Computed values

Formula; Symmetry; System; Functional; Remark; Result; lab value
BiTeI; P3m1; r2SCAN+rVV10 optimized structure; r²SCAN+rVV10 with independent particles and r²SCAN+rVV10's gap; -; optical dielectric constant 11.9; electronic permittivity 19 (in the basal plane)
β-CrK2O4; -; -; DFT-PBEsol; the highest of several in any direction; zone-center LO phonon frequency 977 1/cm; -
rutile-type IrO2; -; -; PBE+D3; -; "unit-cell parameter a 4.503 angstrom; length of lattice vector c 3.172 angstrom"; a = 4.499, c = 3.155 Å (rutile)
iron pyrite (FeS2); -; -; HSE06+D3; -; total (electronic + ionic) dielectric constant 10.9; static permittivity 24.11
alpha-Sm; R-3m; -; revPBE; 4f moments left out; Sm spin magnetic moment ms 0.00 Bohr magnetons; ordered moment 0.1 μB (rhombohedral, for Sm)
orthorhombic CrSmO3; -; -; HSE06+D3; -; "unit-cell parameter a 5.472 angstrom; unit-cell edge length b 7.570 angstrom; length of lattice vector c 5.299 angstrom"; a = 3.812 Å (perovskite, cubic or pseudocubic perovskite cell, on the paper's own axes)
TlSe-type TlS; -; -; MS2; -; volume 26.1 Å³ per atom; volume 25.76 Å³/atom (diffraction)
enargite-type Cu3PS4; -; -; DFT-PBEsol; -; formation energy from the elements -0.32 eV/atom; -